Computed values

1. Mg3CdTeS3 (space group R3m): PBEsol average electron effective mass 0.23 mₑ
2. Ba₂F₂OSe₂V₂ (space group I4/mmm), +0.75% uniaxial strain along [100]: PBEsol (remark: not the ground state) near-Fermi-level density of states (DOS, window half-width ≈ 0.2 eV) 0.455 states/eV per atom, spin polarization near the Fermi level 16.63 %, largest atomic spin magnetic moment 0.985 μB, energy relative to the unstrained structure 0.334 meV atom⁻¹, applied uniaxial stress (σ > 0 for tension) 0.864 GPa
3. RbCrS2 (space group R3m): PBEsol0 lowest Γ-point phonon frequency excluding acoustic modes (imaginary reported as negative) 89.43 cm⁻¹
4. Au₂BaI₂O₄Sr₃ (space group Cm): r2SCAN ρ 5.963 g/cc, nearest-neighbor distance averaged over all atoms 2.403 Å, lattice parameter a 20.53 Å, unit-cell edge length b 4.183 Å, lattice constant c 7.262 Å, angle between the a and c axes of the conventional cell 96.81 deg
5. GePdTi (space group Pnma): MS2 near-Fermi-level density of states (DOS, window half-width ≈ 0.4 eV) 0.438 states/eV per atom
6. CdSe₄TeZn₄ (space group Imm2), at 1.5 GPa: MACE-MPA-0+D3(BJ) (machine-learned potential) (remark: without LO-TO splitting) highest optical phonon frequency at Γ 238 cm⁻¹
7. C₃NbTa₂ (space group C2/m): TM near-Fermi-level density of states (DOS, window half-width ≈ 0.4 eV) 0.327 states/eV per atom
8. AuKRbSb (space group Ama2): PBEsol (remark: doubtful) hole effective mass mh* harmonically averaged over directions 1.220 mₑ
9. Ga₂In₃Sb₃Te₃ (space group Pmm2): HISS hole effective mass mh* harmonically averaged over directions 0.403 mₑ, Ga₅Sb₃Te₃–In₅Sb₃Te₃ mixing energy (Pmm2 endmembers as reference) 4.388 meV atom⁻¹
10. Li₂S₄SiZn (space group I-42m): r2SCAN static dielectric constant 7.1
11. SSe₄Zn₅ (space group I-4): PBEsol (remark: without LO-TO splitting) highest optical phonon frequency at Γ 300 cm⁻¹
12. Al₂AsGa₂P₃ (space group Fmm2): PBEsol static dielectric constant 12.0
13. Ca3BSbO3 (space group P63/mmc): r2SCAN hole effective mass mh* harmonically averaged over directions 0.669 mₑ
14. Sn3S4Se2 (space group C2/m), -4.5% uniaxial strain along [010]: rVV10 lowest Γ-point phonon frequency excluding acoustic modes (imaginary reported as negative) 43.93 cm⁻¹
15. HfO₄Zr (space group P-4m2), at 5 GPa: HSE06+BSE exciton binding energy (lowest direct state) 0.408 eV, energy of the lowest optically active exciton 5.372 eV, 589 nm refractive index with excitonic contributions included 2.333
16. AlCu (space group Cmmm): HISS near-Fermi-level density of states (DOS, window half-width ≈ 0.4 eV) 0.236 states/eV per atom
17. BaTe (space group Pm-3m): r2SCAN (remark: doubtful: two programs disagree under PBEsol) mean phonon thermal conductivity κph at a temperature of 300 K 1.693 W/(m K), average lattice thermal conductivity of the isotopically pure crystal at 300 K 1.700 W/(m K)
18. CoGaMn₂ (space group F-43m), +1.2% biaxial strain in the (001) plane: SevenNet-l3i5 (machine-learned potential) volume 12.5 A^3/atom
19. AuCuGeSe₄Zn (space group I-4), on the lattice of CuAuZnGeS4: HSE06 calculated minimum direct energy gap 1.182 eV
20. Bi₃O₂SbSe₄ (space group Cm): r2SCAN static dielectric constant 78.5
21. CHfNTi (space group I-4m2): PBEsol near-Fermi-level density of states (DOS, window half-width ≈ 0.2 eV) 0.297 states/eV per atom, VRH shear modulus G 199.4 GPa, Young's modulus (Voigt–Reuss–Hill average) 479.2 GPa, second-order elastic constant C11 581.8 GPa, second-order elastic constant C12 121.8 GPa, second-order elastic constant C13 110.3 GPa
22. Cl₂CrF₄W (space group C2/m): HISS magnetic moment 0.25 μB/atom
23. Ca₄ClIN₂ (space group P-6m2), -2% uniaxial strain along [11-20]: GLLB-SC calculated band gap 4.30 eV
24. C₂CdGe₃ (space group P3m1), at 5 GPa: r2SCAN lattice parameter a 3.415 Å, lattice constant c 9.458 Å, ρ 6.161 g/cc, nearest-neighbor distance averaged over all atoms 1.964 Å, average Cd-site bond length (3 nearest neighbors) 2.243 Å
25. AgCaMgY (space group F-43m): r2SCAN (remark: without LO-TO splitting) highest optical phonon frequency at Γ 226 cm⁻¹
26. D022 MoNi3 (space group I4/mmm): EAM (force field) volume 11.9 A^3/atom [experiment: MoNi3 (Pmmn): volume 11.90 Å³/atom (diffraction)]
27. AgInGeTe2S2 (space group C2): PET-OMat-S (machine-learned potential) VRH shear modulus G 13.20 GPa, Young's modulus (Voigt–Reuss–Hill average) 33.47 GPa, highest Gamma-point phonon wavenumber of the calculated cell 339.5 cm⁻¹, AgInGeS₄–AgInGeTe₄ mixing energy (I-4 endmembers as reference) 12.33 meV atom⁻¹, Poisson's ratio (Voigt–Reuss–Hill average) 0.268, longitudinal sound velocity vl (polycrystalline) 2.934 km/s
28. GeHf₂S₄Se₂ (space group Cm), on the lattice of Hf2ZrS4Se2: rVV10 (remark: without LO-TO splitting) highest optical phonon frequency at Γ 337 cm⁻¹
29. Al₃Ga₅N₈ (space group R3m): PBEsol lowest Γ-point phonon frequency excluding acoustic modes (imaginary reported as negative) 63.27 cm⁻¹, mean phonon thermal conductivity κph at a temperature of 300 K 108.5 W/(m K), lattice thermal conductivity κ⊥ (normal to c) at 300 K 134.2 W/(m K), κL,c(300 K) 56.95 W/(m K), average lattice thermal conductivity of the isotopically pure crystal at 300 K 122.4 W/(m K)
30. AgBr₃Fr₄ (space group Cmmm): PBEsol volume 50.1 A^3/atom
31. O₃Sn₂ (space group C2/m): HSE06+D3(BJ) calculated band gap 1.92 eV
32. Cs5CuSb2 (space group R-3m): PBEsol K0 14 GPa